Formula	Symmetry	System	Functional	Result	observed
LiTaF$_3$	#194	-	LAK	near-Fermi-level density of states (DOS, window half-width ≈ 0.2 eV) 0.958 states/eV per atom	-
w-boron nitride	#186	-1% strain applied along the [11$\bar{2}$0] axis	PBE+D3	average volume per atom 5.9 Å3/atom	unstrained BN (F-43m): volume = 5.91 Å³/atom (diffraction)